First-principles data

rhombohedral Fe₃GaMg₂ in R-3m by HSE06 → density of states within about 0.2 eV of the Fermi level 0.373 states/eV per atom, spin polarisation near the Fermi level -20.53 %, largest spin moment on one atom 2.984 μB
MnCo2Ge in Fm-3m, +3% biaxial strain in the (001) plane by LDA → magnetic moment 1.2 μB/atom [experiment: unstrained MnCo2Ge (Fm-3m): saturation moment per atom = 1.245 μB (5 K, SQUID magnetometry)]